Calculations on CaMg7O8 [P3m1] with HSE06 yield a calculated band-gap energy of 5.0 eV.

With PBEsol, we obtain for cesium potassium bromide (CsK2Br3) [P-3m1, #164] a volume of 39 Å3/atom.

With r²SCAN, we obtain for vanadium palladium silver sulfide (V2PdAgS4) [P-3m1, #164] (remark: doubtful) a ρ(300 K) of 106 micro-ohm cm.

With r²SCAN, we obtain for beryllium mercury lead arsenide (BeHgPb2As4) [I-42m, #121] (lattice parameters set to BeHgSn2As4 values) an average nearest-neighbor distance of 2.383 Å and a mean bond length between the Pb site and its 4 nearest neighbours of 2.679 Å.

Calculations on La3Lu2S3Se3Y [Cm, #8] with BEEF-vdW yield a volume of 24 Å3/atom.

With MACE-MPA-0 (machine-learned potential), we obtain for AsCa4OSb [I4mm, #107] (+1.6% equibiaxial strain in (100)) (remark: without LO-TO splitting) a highest optical phonon frequency at Γ of 365 cm-1.

With optB88-vdW, we obtain for indium gallium phosphide (In2GaP3) [I-4m2, #119] (at 1 GPa) a volume of 25 Å3/atom.

With rVV10, we obtain for indium cadmium fluoride (In2CdF4) [I4/mmm, #139] a volume of 18 Å3/atom.

Calculations on Hf2S [P63/mmc] with HSE12 yield a lowest optical-branch frequency at the BZ center (negative for an imaginary mode) of 82.66 cm-1.

Calculations on intermetallic ZrRuAuZn [Pmmm, #47] with HSE06 yield a lowest optical-branch frequency at the BZ center (negative for an imaginary mode) of 108.2 cm-1.

With r²SCAN, we obtain for KLi2S3SbSe [Cm, #8] a volume of 25 Å3/atom.

Calculations on indium gallium aluminum arsenide (In4GaAl3As8) [P-4m2, #115] with PET-OMat-S (machine-learned potential) yield a volume of 26 Å3/atom.

With PBEsol, we obtain for intermetallic CuAl [Pm-3m, #221] a volume of 13 Å3/atom. Experiment gives CuAl (C2/m) a volume of 14.03 Å³/atom (diffraction).

Calculations on intermetallic BaMgAg2In [I-4m2, #119] with r²SCAN yield a volume of 27 Å3/atom.

With PBEsol, we obtain for platinum silicide (PtSi2) [Pnnm, #58] an electronic density of states near the Fermi level (within about 0.2 eV) of 0.327 states/eV per atom, an intraband plasma frequency ωp (isotropic average) of 4.124 eV and a direction-averaged ρλ of 17.01 10⁻¹⁶ Ω m².

Calculations on perovskite gadolinium scandate (under uniaxial strain of +1% in the [100] direction) with TASK yield a highest spin moment of any atom of 6.751 μB.

Calculations on beta-MoNi4 with PET-OMat-S (machine-learned potential) yield a lowest optical-branch frequency at the BZ center (negative for an imaginary mode) of 194.5 cm-1.

With HSEsol, we obtain for intermetallic TiIr4Al5 [P4/mmm, #123] an electronic density of states near the Fermi level (within about 0.2 eV) of 0.196 states/eV per atom.

With PBEsol, we obtain for intermetallic Ir3Zn [P-6m2, #187] (lattice parameters set to Co3Zn values) an electronic density of states near the Fermi level (within about 0.2 eV) of 0.633 states/eV per atom and an average electron speed at the Fermi level of 5.734 10⁵ m/s.

With r²SCAN, we obtain for intermetallic Mg2Y3Ag [P4/mmm, #123] (lattice parameters set to Mg2Sc3Ag values) a calculated band-gap energy of 0.0 eV.

Calculations on barium iron bismuth oxide (Ba3FeBi2O9) [P-3m1, #164] (at 3 GPa) with r²SCAN yield a lowest optical-branch frequency at the BZ center (negative for an imaginary mode) of 81.36 cm-1.

Calculations on intermetallic BaPt2Sn2 [I4/mmm, #139] with PBEsol yield a formation energy per atom of -0.7 eV per atom.

Calculations on CrB-type scandium monosilicide (at 5 GPa) with PBEsol yield a volume of 17 Å3/atom.

Calculations on AsIn4N2P [Pmm2, #25] with r2SCAN+rVV10 (remark: doubtful: it includes the strain energy of another functional's geometry) yield a formation energy per atom of -0.1 eV per atom.